Computed values

Formula, Space group, Case, Theory, Result, measured
Cu5Sn, R32, -, PBE, formation energy 0.03 eV/atom, -
Sr3H3I2Br, Cmme, -, r2SCAN+rVV10, formation energy -1.46 eV/atom, -
Ni2Sc2Sn, P4/mbm, -, r2SCAN+rVV10, net magnetization 0.00 μ_B/atom, -
InBF4, F-43m, -, HSE06, average volume per atom 18.0 Å³ per atom, InBF4 (Pnma): volume = 16.09 Å³/atom (diffraction)
BaWO2F4, Cm, -, r2SCAN, formation energy -3.25 eV/atom, -
rock salt tin monotelluride, Fm-3m, non-spin-polarized, r2SCAN, formation energy -0.26 eV/atom, "SnTe (NaCl structure (B1), Fm-3m): formation enthalpy = -61.2 kJ/mol, or -0.317 eV/atom (298 K)"
Ga2Mg, P6_3/mmc, -, PBEsol, bulk resistivity at room temperature 18.0 micro-ohm cm, -
O11Sb8, Imm2, -, r2SCAN, formation energy -1.32 eV/atom, -
LiI·H2O, Pmm2, -, HSE06, calculated direct band gap 4.44 eV, -
CaLi2S4Sn, Pmn2_1, -, PBEsol, formation energy -1.19 eV/atom, -
Pd2Hg, Immm, -, r2SCAN, r2SCAN electron-phonon resistivity at 300 K in the lowest-resistivity direction 2.66 micro-ohm cm; resistivity anisotropy ρ_max/ρ_min (r2SCAN) 1.36; phonon-limited electrical resistivity at 77 K from the Ziman formula 0.57 micro-ohm cm; r2SCAN phonon-limited TCR at 300 K 0.349 % per K; Drude mean free time of electrons at 300 K from the r2SCAN functional 39.3 fs; r2SCAN plasma frequency 6.49 eV, -
Sb3Sn4, R-3m, -, r2SCAN+rVV10, average volume per atom 29.0 Å³ per atom, -
As2Na2Pd, Cmcm, -, r2SCAN, static k value 20.0, -
Cs3F5Pd, P4/mbm, -, HSE06, calculated direct band gap 4.75 eV, -
Cu2O2Sr, I4_1/amd, -, HSE06, net magnetization 0.00 μ_B/atom, -
K2Si2O5, Cc, -, HSE06, calculated direct band gap 6.25 eV, -
BaSiC, P4/nmm, -, HSE06, calculated bandgap energy 1.67 eV, -
KLi2NbS4, I-42m, -, HSE06, calculated bandgap energy 3.03 eV, -
Nb2SbSn4, P4/mbm, -, r2SCAN, average volume per atom 22.8 Å³ per atom, -
Mg3ZrHg5, P4/mmm, -, r2SCAN+rVV10, crystal density 10.50 g/cc; energy relative to competing phases 28 meV/atom; cohesion energy 1.89 eV/atom; total density of states (TDOS) at EF 0.44 per eV per atom, -
Lu5YNiCu3, P4mm, -, r2SCAN, min. optical phonon freq. 35 cm-1; maximum zone-center phonon frequency without the nonanalytic correction 140 cm-1; ν(Y) for oscillation in unison with its own images 85 cm-1, -
dititanium trioxide, Pbcn, -, r2SCAN, net magnetization 0.39 μ_B/atom, -
Pb2ZnTeO6, R3m, -, HSE06, calculated bandgap energy 2.63 eV, -
BeF5Na3, P4/nmm, -, "a learned potential, harmonic, on a structure that the potential relaxed and DFT didn't", "frequency of the softest zone-centre optic mode with a machine-learning interatomic potential (negative when imaginary) 78 cm-1; highest Γ-point phonon frequency without LO-TO splitting (machine-learning potential) 867 cm-1; lowest cell-doubling zone-boundary phonon frequency (MLIP, imaginary modes shown as negative) 27 cm-1; MLIP minimum phonon frequency ω_min (negative if imaginary, otherwise 0) 0 cm-1; phonon ω_max (MLIP) 936 cm-1; MLIP-predicted mean phonon wavenumber 308 cm-1", -
LaCoGe3, I4mm, -, linear response in PBEsol, λ 0.26, -
AgCl4K3, R3m, -, r2SCAN+rVV10, net magnetization 0.00 μ_B/atom, -
FeNiPt2, P4/mmm, -, r2SCAN, average volume per atom 13.5 Å³ per atom, -
niobium hemicarbide, P-3m1, -, "phonons alone in PBEsol, at 300 K", electron mean free path at 300 K 7.3 nm, -
Ba2FeIO6, Fm-3m, -, r2SCAN, "electron effective mass for density of states calculations 3.64 m0; smallest principal value of the conduction-band effective mass tensor 3.41 m0; heaviest principal electron mass 3.41 m0; energy of the next band above the CBM at the same k-point, relative to the CBM 0.15 eV; hole density-of-states effective mass 0.72 m0; effective hole mass mh* along the direction of smallest mass 0.32 m0", -
GaO6Y3, Cmc2_1, -, r2SCAN, calculated direct band gap 4.56 eV, "band gap = 5.49 eV (powder, UV-visible absorption)"
BiCl3Cs2F2, Cmcm, -, r2SCAN+rVV10, crystal density 4.60 g/cc; energy relative to competing phases 65 meV/atom; cohesion energy 3.46 eV/atom, -
Li2TiS3, C2/m, -, HSE06, calculated direct band gap 1.75 eV, -